Calculated properties

At the N12-SX level, the point defect Cd_Au in rubidium tetrachloroaurate (C2/c) (1 of 6 replaced) shows a computed widest DOS gap near the Fermi level EF of 2.284 eV, a computed HOMO-LUMO gap of 1.116 eV, a net μ_spin per cell of 1 Bohr magnetons and a maximum local spin moment of 0.186 Bohr magnetons. In experiments on undoped RbAuCl4 (layered ABX4 type, monoclinic, C2/c), the optical gap is 2.37 eV (powder absorption spectroscopy).
At the LC-ωPBE+SOC level, LuO2Sc (R-3m) (remark: doubtful) shows a computed widest DOS gap near the Fermi level EF of 3.724 eV and a computed HOMO-LUMO gap of 3.724 eV.
At the HSE06 level, the point defect Ge_In (site 2 of 3) in AlIn5P6 (Pmm2) (1 of 10 replaced) shows a computed widest DOS gap near the Fermi level EF of 1.119 eV and a computed HOMO-LUMO gap of 0.000 eV.
According to r2SCAN, the point defect V_O× (5-fold site) in Ba6HfO8 (Fm-3m) (30 atoms per supercell) has a computed widest DOS gap near the Fermi level EF of 2.246 eV and a computed HOMO-LUMO gap of 0.096 eV.
According to WC, calcium fluoride (Fm-3m) has a computed widest DOS gap near the Fermi level EF of 7.178 eV and a computed HOMO-LUMO gap of 7.178 eV. When it is measured, the band gap is 12.0 eV.
According to r2SCANh, the point defect Pb_Sn in BaIn2Ir4Sn4 (I-42m) (1 of 12 replaced) has a computed widest DOS gap near the Fermi level EF of 0.507 eV and a computed HOMO-LUMO gap of 0.507 eV.
At the r2SCAN level, the point defect Si_Ge (site 2 of 2) in As4CdGe2Zn (I-4) (1 of 8 replaced) shows a computed widest DOS gap near the Fermi level EF of 0.440 eV and a computed HOMO-LUMO gap of 0.440 eV.
According to r2SCAN+D3(BJ)-ATM, P substituting for N in RuCd2C6N6 (P-31m) (1 in 18) (remark: doubtful: the cell isn't fully relaxed) has a computed widest DOS gap near the Fermi level EF of 2.607 eV and a computed HOMO-LUMO gap of 2.607 eV.
According to HSE06, Cd2HgZn2Se5 (R3m) has a computed widest DOS gap near the Fermi level EF of 1.067 eV and a computed HOMO-LUMO gap of 1.067 eV.
At the rMGGAC level, SrSnS2 (Cm) shows a computed widest DOS gap near the Fermi level EF of 0.711 eV and a computed HOMO-LUMO gap of 0.711 eV.
According to HSEsol, the point defect Br_P in chalcopyrite magnesium germanium phosphide (1 of 16 replaced) has a computed widest DOS gap near the Fermi level EF of 0.950 eV and a computed HOMO-LUMO gap of 0.842 eV. In experiments on undoped MgGeP2 (sphalerite, F-43m), the band gap is 2.0 eV.
According to HSE06, the point defect Au_Be in BeCdSe2 (Pmn2_1) (1 of 8 replaced) has a computed widest DOS gap near the Fermi level EF of 2.042 eV and a computed HOMO-LUMO gap of 0.000 eV.
At the GFN1-xTB (tight binding) level, Si9Sn (I-4) shows a computed widest DOS gap near the Fermi level EF of 0.427 eV and a computed HOMO-LUMO gap of 0.427 eV.
At the HSE06 level, Mn3Nb6O11 (P-3m1) (remark: not the ground state) shows a computed widest DOS gap near the Fermi level EF of 1.160 eV, a computed HOMO-LUMO gap of 1.160 eV and a maximum local spin moment of 4.408 Bohr magnetons.
According to HLE16, SnGe3Te4 (Pm) has a computed widest DOS gap near the Fermi level EF of 0.715 eV and a computed HOMO-LUMO gap of 0.715 eV.
At the HISS level, the point defect S_I in a sheet of strontium hydride iodide (1 of 8 replaced) shows a computed widest DOS gap near the Fermi level EF of 3.077 eV, a computed HOMO-LUMO gap of 2.306 eV, a net μ_spin per cell of 1 Bohr magnetons and a maximum local spin moment of 0.787 Bohr magnetons.
At the GW (G0W0@r2SCAN) level, Ag3Cu3P2S8 (P1) shows a computed widest DOS gap near the Fermi level EF of 1.821 eV and a computed HOMO-LUMO gap of 1.821 eV. In the lab, Ag1.5Cu1.5PS4 (alloy, Pmn21) shows a band gap of 2.37 eV (diffuse reflectance).
According to HSE06, the point defect Sn_As in As2BaO8Ti (P-3) (1 of 6 replaced) has a computed widest DOS gap near the Fermi level EF of 2.752 eV, a computed HOMO-LUMO gap of 1.704 eV, a net μ_spin per cell of 1 Bohr magnetons and a maximum local spin moment of 0.715 Bohr magnetons.
According to r2SCAN+rVV10, GaInSe2 (Pmma) has a computed widest DOS gap near the Fermi level EF of 1.056 eV and a computed HOMO-LUMO gap of 1.056 eV.
At the HISS level, the point defect P_O (site 2 of 2) in strontium zirconate (Pnma) (x_P = 4.17%) (remark: doubtful) shows a computed widest DOS gap near the Fermi level EF of 2.202 eV.
At the mTASK level, the point defect As_S (site 3 of 5) in Cd3Mg3S5Te (Cm) (1 of 15 replaced) shows a computed widest DOS gap near the Fermi level EF of 2.789 eV and a computed HOMO-LUMO gap of 0.000 eV.
At the PBEsol level, KGaPH (P3m1) shows a computed widest DOS gap near the Fermi level EF of 1.846 eV and a computed HOMO-LUMO gap of 1.846 eV.
According to DSH, CdCr2O6Sn (R3) has a computed widest DOS gap near the Fermi level EF of 4.266 eV, a computed HOMO-LUMO gap of 4.266 eV and a maximum local spin moment of 2.956 Bohr magnetons.
According to HSE06, the point defect Ru_Mn in MnNaO4Rb2 (P2_1/m) (1 of 4 replaced) has a computed widest DOS gap near the Fermi level EF of 2.118 eV, a computed HOMO-LUMO gap of 2.118 eV, a net μ_spin per cell of 7 Bohr magnetons and a maximum local spin moment of 1.637 Bohr magnetons.